Computed values

| Formula | Symmetry | System | Functional | Remark | Result | measured |
|---|---|---|---|---|---|---|
| rhombohedral silver monochloride | R3m | Cl-site Br (Br_{Cl}) (site 2 of 3), 1 in every 12 substituted | r2SCAN meta-GGA | doubtful | a-axis lattice constant 4.298 Å; unit-cell edge length c 30.48 Å; lattice volume change on a per-atom basis 1.034 % | - |
| tetragonal Ti₃RuPd₄ | P4/mmm | Pd-site Pt (Pt_{Pd}) (next to 8 Pd, 1 Ru and 5 Ti), 1 in every 16 substituted | r2SCAN meta-GGA | - | a-axis lattice constant 3.183 Å; unit-cell edge length c 11.88 Å; average distance from the impurity site to the 14 nearest atoms 2.885 Å; lattice volume change on a per-atom basis 0.126 % | - |
| Sc3In2Al3N8 | P2/m | Sn substituting for Al (site 1 of 2), 1 in 6 | r2SCAN meta-GGA | - | a-axis lattice constant 5.399 Å; b-axis lattice constant 6.278 Å; unit-cell edge length c 5.402 Å; average distance from the impurity site to the 6 nearest atoms 2.177 Å; lattice volume change on a per-atom basis 2.426 % | - |
| LaRhGa | P4/nmm | - | r2SCAN meta-GGA | - | a-axis lattice constant 4.334 Å; unit-cell edge length c 7.186 Å | - |
| trigonal PtPbAsO₆ | P312 | - | r2SCAN meta-GGA | - | a-axis lattice constant 5.095 Å; unit-cell edge length c 5.040 Å | - |
| RuCu3Al6 | P3m1 | Sn substituting for Al (site 3 of 6), 1 in 24 | r2SCAN meta-GGA | - | a-axis lattice constant 4.140 Å; unit-cell edge length c 10.11 Å; average distance from the impurity site to the 11 nearest atoms 2.807 Å; lattice volume change on a per-atom basis 1.004 % | - |
| D019 WCo₃ | P6₃/mmc | W-site Mg (Mg_{W}), 1 in every 6 substituted | DFT (PBEsol) | - | a-axis lattice constant 5.042 Å; unit-cell edge length c 4.053 Å; average distance from the impurity site to the 12 nearest atoms 2.551 Å; lattice volume change on a per-atom basis 0.060 % | - |
| orthorhombic ordered In₀.₅Al₀.₅P₀.₅As₀.₅ | I2₁2₁2₁ | - | r2SCAN meta-GGA | - | a-axis lattice constant 5.789 Å; b-axis lattice constant 5.794 Å; unit-cell edge length c 11.52 Å | - |
| trigonal ordered Mg₂Sn₀.₅Si₀.₅O₄ | P3m1 | - | HSE06 hybrid DFT | - | a-axis lattice constant 6.036 Å; unit-cell edge length c 5.010 Å | - |
| trigonal Sc₄InAlN₆ | P3m1 | In-site Sn (Sn_{In}), 1 in every 4 substituted | r2SCAN meta-GGA | - | a-axis lattice constant 3.156 Å; unit-cell edge length c 15.36 Å; average distance from the impurity site to the 6 nearest atoms 2.219 Å; lattice volume change on a per-atom basis -0.279 % | - |
| orthorhombic SrGa₂Te₄ | Cccm | - | r2SCAN meta-GGA | - | a-axis lattice constant 6.775 Å; b-axis lattice constant 11.79 Å; unit-cell edge length c 11.84 Å | a = 6.74, b = 11.621, c = 11.634 Å (diffraction, on the paper's own axes) |
| Ta2CN | P-6m2 | - | r2SCAN meta-GGA | - | a-axis lattice constant 2.990 Å; unit-cell edge length c 11.48 Å | - |
| triclinic Ti₂TaAl₉ | P1̄ | Al-site Si (Si_{Al}) (site 3 of 4), 1 in every 18 substituted | r2SCAN meta-GGA | - | a-axis lattice constant 5.062 Å; b-axis lattice constant 5.378 Å; unit-cell edge length c 7.384 Å; average distance from the impurity site to the 12 nearest atoms 2.792 Å; lattice volume change on a per-atom basis -0.914 % | - |
| monoclinic ordered CsBr₀.₆I₀.₄ | C2/m | - | r2SCAN meta-GGA | - | a-axis lattice constant 18.97 Å; b-axis lattice constant 5.171 Å; unit-cell edge length c 13.56 Å | - |
| orthorhombic Sr₃Sn₂O₇ | Cmcm | Sr-site K (K_{Sr}) (5-fold site), 1 in every 12 substituted | r2SCAN meta-GGA | - | a-axis lattice constant 20.54 Å; b-axis lattice constant 5.800 Å; unit-cell edge length c 5.741 Å; average distance from the impurity site to the 5 nearest atoms 2.780 Å; lattice volume change on a per-atom basis 0.376 % | - |
| palmierite-type Ba₃Nb₂O₈ | - | O-site Si (Si_{O}) (2-fold site), 1 in every 32 substituted | HSE06 hybrid DFT | - | a-axis lattice constant 6.115 Å; unit-cell edge length c 21.60 Å; mean shortest interatomic distance from the doping site 2.472 Å; lattice volume change on a per-atom basis 2.481 % | - |